{"compound": "monoclinic Ag3O4V", "method": "r2SCAN+rVV10", "computed smallest direct gap [eV]": 1.419}
{"compound": "alpha-quartz O2Si", "space_group": "P3221", "method": "HSE", "computed smallest direct gap [eV]": 7.879, "measured": "O2Si (P42/mnm): optical gap = 8.75 eV (single crystal, 290 K, optical absorption threshold)"}
{"compound": "ordered Mg2Ge0.5Si0.5O4", "space_group": "P3m1", "method": "LDA", "computed smallest direct gap [eV]": 3.953}
{"compound": "HfTiO4", "space_group": "Cm", "system": "+3% biaxial strain in the (010) plane, other dimensions held", "method": "r²SCAN", "computed smallest direct gap [eV]": 3.519}
{"compound": "ordered W0.5Mo0.5O3", "space_group": "Pm", "system": "under biaxial strain of +2.4% in the (001) plane", "method": "optB88-vdW", "computed smallest direct gap [eV]": 2.518}
{"compound": "CaO2", "space_group": "I4/mmm", "method": "PBE0@PBE", "computed smallest direct gap [eV]": 6.101}
{"compound": "Ag2O2Pb", "space_group": "C2/c", "method": "vdW-DF-cx", "remark": "doubtful: it relaxed to a cell whose proportions differ from the given one's by over 8%", "computed smallest direct gap [eV]": 1.173}
{"compound": "C2K2Pd", "space_group": "P-3m1", "method": "HSE", "computed smallest direct gap [eV]": 2.285, "measured": "smallest direct gap = 2.55 eV (powder, diffuse reflectance)"}